First-principles data

* Hf2TaSe3Te3 (P3m1), -1.5% biaxial strain in the (0001) plane: TM average DOS within approximately ±0.2 eV of the Fermi level 0.429 states/eV per atom
* CaPdNiP₂ (I-4m2), +1.2% uniaxial strain along [001]: r2SCAN cell volume per atom 15.5 Å^3/atom
* InGa₂TeSe₂ (P3m1): MACE-MPA-0+D3(BJ) (machine-learned potential) E_f -0.46 eV per atom
* WPtCd (P4/nmm), +3% biaxial strain in the (001) plane: SG4 cell volume per atom 17.1 Å^3/atom
* CsKAs₂O₄ (C2): r2SCAN (remark: doubtful) electron effective mass 0.96 m_0
* Si₂Te₃ (R-3m): r²SCAN+rVV10 cell volume per atom 26.1 Å^3/atom
* W2IrRh (Pmm2): HSE12 calculated VBM–CBM gap 0.00 eV
* Zr₂ZnGa₅ (Cmmm): HSE06 E_f -0.45 eV per atom
* spinel ZnGa2O4 (Fd-3m): HSE06 (remark: without LO-TO splitting) highest-frequency Γ mode without LO–TO splitting 716 1/cm [measured: highest zone-centre phonon = 706 cm⁻¹ (powder, Raman)]
* Cd2Ag3 (Immm): PBEsol average DOS within approximately ±0.2 eV of the Fermi level 0.270 states/eV per atom
* CaPb₂MoO₆ (C2/m): HSE06 density ρ 7.571 g/cm³, mean nearest-neighbour (NN) spacing 2.059 angstrom, lattice parameter along the a axis 9.831 angstrom, unit cell dimension b 5.768 angstrom, unit-cell parameter c 6.028 angstrom, angle β between the conventional lattice vectors a and c 123.9 degrees
* In₂Ga₂AsP₂Sb (P2): HSE06 calculated minimum direct energy gap 0.613 eV
* LaInC (P4/nmm), on the lattice of LaInO: r2SCAN calculated VBM–CBM gap 0.00 eV
* MgTe (R3m): r2SCAN lattice parameter along the a axis 4.573 angstrom, unit-cell parameter c 33.56 angstrom, density ρ 3.736 g/cm³, mean nearest-neighbour (NN) spacing 2.798 angstrom, d_min(Te–first shell) 2.796 angstrom, longest Te bond length in the first coordination shell 2.802 angstrom [measured: MgTe (wurtzite, P63mc): density = 3.85 g/cm³]
* FeSi₂ (P4/mmm): r2SCAN min. optical phonon freq. at Γ (imag. as negative) 240.3 1/cm
* LiTlS₂ (P-4m2): PBEsol on HSE06 bands + spin-orbit coupling directionally averaged electron mobility at 300 K 210.1 cm²/Vs, 300 K electron mobility parallel to the basal plane 204.6 cm²/Vs, c-axis electron mobility at 300 K 221.0 cm²/Vs
* ordered AlAs₀.₂Sb₀.₈ (Cm): HISS+SOC electron effective mass 0.38 m_0
* InGa₃Al₂N₆ (Cm): PBEsol longitudinal wave velocity of the polycrystalline aggregate 7.504 km s⁻¹, transverse sound velocity vt of the polycrystalline aggregate 4.170 km s⁻¹, Debye temperature derived from elastic moduli 609.0 K
* InGaAl₂O₆ (R-3), -0.5% uniaxial strain along [0001]: PET-OMAD-S (machine-learned potential) cell volume per atom 10.6 Å^3/atom
* PdAuAgIn (P42/mmc): optB88-vdW cell volume per atom 18.2 Å^3/atom
* Ga3AlN2Sb2 (Cmm2): r²SCAN-L E_f -0.07 eV per atom
* Ag₂PbSnCl₆ (R3): PBE0 calculated minimum direct energy gap 4.849 eV, G_Hill 3.06 GPa, E_VRH 8.60 GPa, C11 24.71 GPa, C12 19.24 GPa, C13 10.37 GPa
* ScLaNi₄ (F-43m): PBEsol direction-averaged Drude plasma frequency 2.634 eV, orientation-averaged ρλ product 23.67 10⁻¹⁶ Ω m², ν_VRH 0.338, longitudinal wave velocity of the polycrystalline aggregate 4.958 km s⁻¹, transverse sound velocity vt of the polycrystalline aggregate 2.452 km s⁻¹, Debye temperature derived from elastic moduli 335.9 K
* φ-AgIn₂ (I4/mcm), -3% biaxial strain in the (001) plane: r2SCAN cell volume per atom 21.8 Å^3/atom [measured: unstrained AgIn2 (I4/mcm): volume = 22.17 Å³/atom (diffraction)]